DFT results

WN (tungsten mononitride) (Fm-3m, #225) | OFR2 | density of states within about 0.2 eV of the Fermi level: 0.667 states/eV per atom | mean Fermi velocity: 8.012 10⁵ m/s | energy relative to the WC type structure: 449.9 meV/atom
Li2SiSe3 (Imm2) | r²SCAN | volume: 23 Å³/atom
α-zirconium | r²SCAN | volume: 24 Å³/atom; vs measured: volume 23.28 Å³/atom (diffraction)
Mg2ScCu3 (P4/mmm) | HSE | lowest optical phonon at the zone centre (negative if imaginary): 93.46 cm⁻¹
AgTaPt2 (Pmm2, #25) | GGA-PBEsol | Poisson's ratio (Hill average): 0.353 | longitudinal speed of sound in a polycrystal: 4.365 km/s | transverse speed of sound in a polycrystal: 2.083 km/s | elastic Debye temperature: 277.9 K
Ba2GaNbO6 (Fm-3m, #225) | HISS | calculated band gap: 5.6 eV
cubic perovskite cesium magnesium chloride | B3PW91 | calculated band gap: 5.7 eV; vs measured: CsMgCl3 (P63/mmc): band gap 8.5 eV
ordered Si0.5Ge0.5O2 (Pnc2, #30) | SevenNet-0+D3(BJ) (machine-learned potential) | volume: 8 Å³/atom